Ga2S3 (Cmc2_1, No. 36) / DFT (r2SCAN) / electronic contribution to the dielectric constant: 5.62 [expt.: Ga2S3 (γ, F-43m): electronic permittivity = 5.8 (298 K, infrared reflectivity)]
MoO2F2 (R3, No. 146) / DFT (r2SCAN) / electronic contribution to the dielectric constant: 2.78 / frequency of the lowest-lying optic mode at the zone centre: 42 cm⁻¹ / highest zone-centre phonon wavenumber with the longitudinal-optical (LO) correction: 1031 cm⁻¹ / mean wavenumber of the polar vibrational modes: 322 cm⁻¹
BaHI (P4/nmm, No. 129) / DFT (r2SCAN) / electronic contribution to the dielectric constant: 4.15 / frequency of the lowest-lying optic mode at the zone centre: 63 cm⁻¹ / highest zone-centre phonon wavenumber with the longitudinal-optical (LO) correction: 901 cm⁻¹
Li2SnSe3 (Cc) / DFT (r2SCAN) / electronic contribution to the dielectric constant: 5.20
HgPt4S5 (C2/c) / DFT (r2SCAN) / electronic contribution to the dielectric constant: 11.83
BaTiO3 (I-43m) / DFT (r2SCAN) / electronic contribution to the dielectric constant: 5.39 / frequency of the lowest-lying optic mode at the zone centre: 104 cm⁻¹ / highest zone-centre phonon wavenumber with the longitudinal-optical (LO) correction: 748 cm⁻¹ / mean wavenumber of the polar vibrational modes: 200 cm⁻¹ [expt.: BaTiO3 (tetragonal perovskite, P4mm): electronic permittivity = 5.3 (single crystal, ellipsometry)]
orthorhombic NaTaO3 (Pnma, No. 62) / DFT (r2SCAN) / electronic contribution to the dielectric constant: 4.75 / frequency of the lowest-lying optic mode at the zone centre: 56 cm⁻¹ / highest zone-centre phonon wavenumber with the longitudinal-optical (LO) correction: 949 cm⁻¹ / mean wavenumber of the polar vibrational modes: 73 cm⁻¹
CaTiO3 (R-3, No. 148) / hybrid DFT (HSE06) / electronic contribution to the dielectric constant: 4.05 / frequency of the lowest-lying optic mode at the zone centre: 188 cm⁻¹ / highest zone-centre phonon wavenumber with the longitudinal-optical (LO) correction: 782 cm⁻¹ / zero-frequency birefringence: 1.10 / lowest IR-active phonon frequency: 225 cm⁻¹ [expt.: CaTiO3 (Pnma): electronic permittivity = 5.7 (single crystal, infrared reflectivity fit)]
Li2SO4 (I4/m, No. 87) / DFT (r2SCAN) / electronic contribution to the dielectric constant: 1.96
Na2CuP (Cmcm) / DFT (r2SCAN) / electronic contribution to the dielectric constant: 8.79 / frequency of the lowest-lying optic mode at the zone centre: 108 cm⁻¹ / highest zone-centre phonon wavenumber with the longitudinal-optical (LO) correction: 396 cm⁻¹
Be2Os(CN)6 (P1, No. 1) / DFT (r2SCAN) / electronic contribution to the dielectric constant: 3.59
Ac3ScO6 (P21/c) / DFT (r2SCAN) / electronic contribution to the dielectric constant: 4.30 / frequency of the lowest-lying optic mode at the zone centre: 53 cm⁻¹ / highest zone-centre phonon wavenumber with the longitudinal-optical (LO) correction: 588 cm⁻¹ / mean wavenumber of the polar vibrational modes: 87 cm⁻¹